Calculated properties

| Compound | Space group | System | Functional | Result | experiment |
|---|---|---|---|---|---|
| SnTiSe4 | P2/m | -1% equibiaxial strain in (100) | r2SCAN+D3(BJ) | unit-cell parameter a 6.105 Å; b lattice parameter 3.645 Å; c-axis lattice parameter 6.486 Å; density ρ 5.551 g cm⁻³; mean nearest-neighbour (NN) spacing 2.594 Å; minimum first-shell coordination distance d_min of Sn 2.672 Å | - |
| CaFCl | P6_3/mmc | uniaxial [1-100] strain of +1.5% | PBE | unit-cell parameter a 3.959 Å; c-axis lattice parameter 8.400 Å; density ρ 2.791 g cm⁻³; mean nearest-neighbour (NN) spacing 2.532 Å; minimum first-shell coordination distance d_min of F 2.267 Å; distance from F to its farthest first-shell neighbor 2.278 Å | - |
| GeBi4Te7 | P-3m1 | pressure: 4 GPa | rVV10 | unit-cell parameter a 4.343 Å; c-axis lattice parameter 23.43 Å; density ρ 7.819 g cm⁻³; mean nearest-neighbour (NN) spacing 3.063 Å; minimum first-shell coordination distance d_min of Te 2.993 Å; distance from Te to its farthest first-shell neighbor 3.245 Å | GeBi4Te7 (P-3m1) at ambient pressure: a = 4.353, c = 23.939 Å (300 K, powder XRD); GeBi4Te7 (hexagonal, P-3m1) at ambient pressure: density = 7.61 g/cm³ |
| PbBiO2Cl | Cmcm | - | LDA | unit-cell parameter a 5.547 Å; b lattice parameter 12.04 Å; c-axis lattice parameter 5.509 Å; density ρ 8.732 g cm⁻³; mean nearest-neighbour (NN) spacing 2.448 Å | a = 5.627, b = 12.425, c = 5.575 Å (diffraction, on the paper's own axes), density = 8.16 g/cm³ (perite) |
| Ti3IrSi4 | Pm | +0.5% biaxial strain in the (001) plane | r²SCAN | unit-cell parameter a 4.939 Å; b lattice parameter 3.778 Å; c-axis lattice parameter 6.187 Å; density ρ 6.449 g cm⁻³; mean nearest-neighbour (NN) spacing 2.486 Å; minimum first-shell coordination distance d_min of Ir 2.489 Å | - |
| Y3Sc3InN7 | R3m | +0.75% biaxial strain in the (0001) plane | PBEsol | unit-cell parameter a 3.338 Å; c-axis lattice parameter 55.89 Å; density ρ 5.677 g cm⁻³; mean nearest-neighbour (NN) spacing 2.332 Å; minimum first-shell coordination distance d_min of In 2.344 Å; distance from In to its farthest first-shell neighbor 2.345 Å | - |
| coesite (silicon dioxide) | - | +1.5% equibiaxial strain in (001) | r²SCAN | unit-cell parameter a 7.258 Å; b lattice parameter 12.59 Å; c-axis lattice parameter 7.126 Å; density ρ 2.837 g cm⁻³; mean nearest-neighbour (NN) spacing 1.616 Å; minimum first-shell coordination distance d_min of Si 1.611 Å | SiO2 (coesite, C2/c): a = 7.143, c = 12.36 Å (296 K, monoclinic setting with gamma = 120 deg, X-ray diffraction, on the paper's own axes); unstrained SiO2 (α tridymite, C2/c): density = 2270 kg/m³ |
| C11b tungsten silicide | - | uniaxial [110] strain of +2.4% | PBEsol | unit-cell parameter a 3.238 Å; c-axis lattice parameter 7.793 Å; density ρ 9.756 g cm⁻³; mean nearest-neighbour (NN) spacing 2.586 Å; minimum first-shell coordination distance d_min of Si 2.578 Å; distance from Si to its farthest first-shell neighbor 2.669 Å | unstrained WSi2 (C11b, I4/mmm): density = 9.9 g/cm³; unstrained WSi2 (alpha, tetragonal MoSi2-type, I4/mmm): a = 3.213, c = 7.83 Å (100 K, single crystal X-ray diffraction) |
| silver aluminum oxide | P6_3/mmc | - | PBEsol | unit-cell parameter a 2.882 Å; c-axis lattice parameter 12.18 Å; density ρ 6.324 g cm⁻³; mean nearest-neighbour (NN) spacing 1.962 Å | a = 2.896, c = 12.219 Å (structure determination) |
| TiHfPb2O6 | P4mm | -1.5% equibiaxial strain in (001) | LDA | unit-cell parameter a 5.503 Å; c-axis lattice parameter 4.225 Å; density ρ 9.562 g cm⁻³; mean nearest-neighbour (NN) spacing 2.019 Å; minimum first-shell coordination distance d_min of O 1.765 Å; distance from O to its farthest first-shell neighbor 2.254 Å | - |
| ordered Hf0.5Zr0.5O2 | C2/m | - | PBE | unit-cell parameter a 11.95 Å; b lattice parameter 3.603 Å; c-axis lattice parameter 6.241 Å; density ρ 8.378 g cm⁻³; mean nearest-neighbour (NN) spacing 2.196 Å; ∠(a, c) of the conventional cell 100.0 degrees | - |
| ordered Hf0.2Ti0.8N | R-3m | uniaxial [11-20] strain of -0.75% | PBE | unit-cell parameter a 3.054 Å; c-axis lattice parameter 37.31 Å; density ρ 7.305 g cm⁻³; mean nearest-neighbour (NN) spacing 2.143 Å; minimum first-shell coordination distance d_min of N 2.128 Å; distance from N to its farthest first-shell neighbor 2.221 Å | - |
| WMoTe4 | P-6m2 | -0.5% biaxial strain in the (0001) plane | rev-vdW-DF2 | unit-cell parameter a 3.518 Å; c-axis lattice parameter 14.12 Å; density ρ 8.670 g cm⁻³; mean nearest-neighbour (NN) spacing 2.731 Å; minimum first-shell coordination distance d_min of W 2.734 Å; distance from W to its farthest first-shell neighbor 2.734 Å | - |
| Cu4Ni4Nb5 | I4/m | - | PBE | unit-cell parameter a 10.12 Å; c-axis lattice parameter 3.613 Å | - |
| hexagonal GaInO3 | - | -3% equibiaxial strain in (11-20) | LDA | unit-cell parameter a 3.256 Å; c-axis lattice parameter 11.59 Å; density ρ 7.038 g cm⁻³; mean nearest-neighbour (NN) spacing 1.942 Å; minimum first-shell coordination distance d_min of Ga 1.894 Å; distance from Ga to its farthest first-shell neighbor 1.920 Å | unstrained GaInO3 (P63/mmc): a = 3.31, c = 12.039 Å (database record of J. Inorg. Nucl. Chem. 30) |
| Er3V11B4 | P6/mmm | - | PBE | unit-cell parameter a 5.409 Å; c-axis lattice parameter 10.23 Å | - |
| ReVO3F2 | Cmcm | - | PBE+U | unit-cell parameter a 3.613 Å; b lattice parameter 10.29 Å; c-axis lattice parameter 10.12 Å | - |
| Ga6PtIr | P-6m2 | pressure: 4 GPa | PBEsol | unit-cell parameter a 4.343 Å; c-axis lattice parameter 7.702 Å; density ρ 10.63 g cm⁻³; mean nearest-neighbour (NN) spacing 2.524 Å; mean distance d_avg of the 11 nearest atoms from the Pt site 2.697 Å | - |
| CrNbW2N4 | P3m1 | - | r²SCAN | unit-cell parameter a 2.840 Å; c-axis lattice parameter 22.45 Å; density ρ 12.04 g cm⁻³; mean nearest-neighbour (NN) spacing 2.130 Å; minimum first-shell coordination distance d_min of W 2.116 Å; distance from W to its farthest first-shell neighbor 2.263 Å | - |
| InAlN2 | P3m1 | +2% biaxial strain in the (11-20) plane | PBEsol | unit-cell parameter a 3.346 Å; c-axis lattice parameter 5.558 Å; density ρ 5.326 g cm⁻³; mean nearest-neighbour (NN) spacing 1.969 Å; minimum first-shell coordination distance d_min of N 1.888 Å; distance from N to its farthest first-shell neighbor 2.209 Å | - |
| AlInPAs | Pmm2 | - | PBE | unit-cell parameter a 4.107 Å; b lattice parameter 4.137 Å; c-axis lattice parameter 5.846 Å; density ρ 4.140 g cm⁻³; mean nearest-neighbour (NN) spacing 2.476 Å; minimum first-shell coordination distance d_min of Al 2.422 Å | - |
| Hf4N3 | I4/mmm | uniaxial [001] strain of +1.5% | PBEsol | unit-cell parameter a 4.472 Å; c-axis lattice parameter 9.167 Å; density ρ 13.69 g cm⁻³; mean nearest-neighbour (NN) spacing 2.212 Å; minimum first-shell coordination distance d_min of Hf 2.179 Å; distance from Hf to its farthest first-shell neighbor 2.292 Å | - |
| HfSi2O6 | C222 | pressure: 2 GPa | PBEsol | unit-cell parameter a 5.155 Å; b lattice parameter 9.747 Å; c-axis lattice parameter 5.955 Å; density ρ 3.670 g cm⁻³; mean nearest-neighbour (NN) spacing 1.649 Å | - |
| CdMgSSe | Pmm2 | -1% equibiaxial strain in (001) | PBEsol | unit-cell parameter a 4.122 Å; b lattice parameter 4.129 Å; c-axis lattice parameter 5.911 Å; density ρ 4.090 g cm⁻³; mean nearest-neighbour (NN) spacing 2.500 Å; minimum first-shell coordination distance d_min of Se 2.554 Å | - |